First-principles data

Formula	Space group	expt.	Method	Volume per atom [Å³ per atom]
YCo3O6	P21/c	-	r2SCAN meta-GGA	9.6
GaAgSi₂P₄	I-42m, no. 121	-	r2SCAN+rVV10	19.4
HoBO₃	R-3c, no. 167	-	r2SCAN meta-GGA	11.7
TiOsSi6	R-3	-	r2SCAN meta-GGA	16.3
SnCa₃Br₃	Pm-3m, no. 221	-	r2SCAN meta-GGA	32.8
Os₂Mo₂N	P6₃/mmc, no. 194	-	vdW-DF-cx	12.7
ordered Sn₀.₅Si₀.₅O₂	I4₁/amd, no. 141	-	r2SCAN meta-GGA	10.6
Al20Si4P15	Pmma	-	r2SCAN meta-GGA	20.2
Cu5Ta3O10	C2/m	-	r2SCAN+U	13.5
Ir₄YCa	P6₃mc, no. 186	-	r2SCAN meta-GGA	17.7
Ag2HgGeSeS3	Cm	-	r2SCAN meta-GGA	23.9
AlPtDy	Pnma, no. 62	-	r2SCAN meta-GGA	19.4
Ti₄C₃O	Pm-3m, no. 221	-	r2SCAN meta-GGA	9.9
CuRbTeS₃	P2₁3, no. 198	-	r2SCAN+rVV10	29.9
AlSi₂ON₃	P6₃/m, no. 176	-	r2SCAN meta-GGA	10.7
Ti₂Al₂Y₂SrBaO₁₂	Cm, no. 8	-	r2SCAN meta-GGA	11.2
Al₂MgO₄ spinel	-	volume 9.45 Å³/atom (diffraction)	HSE06 hybrid DFT	9.4
Ga₂GeSi₂As₂Se₂	C2, no. 5	-	r2SCANh	23.1
Be4SiP4	P-43m	-	r2SCAN meta-GGA	14.6
Ga₃InAu₄O₈	P6₃/mmc, no. 194	-	r2SCAN meta-GGA	12.7
NiCsO₂	P-1, no. 2	-	r2SCAN+U	18.1
Pt2ZnGa2	P-3m1	-	r2SCAN meta-GGA	16.1
Be₂NiV	Fm-3m, no. 225	-	DFT (PBEsol)	9.7
W₄AlLiSi₇N₁₆	R-3m, no. 166	-	r2SCAN meta-GGA	10.5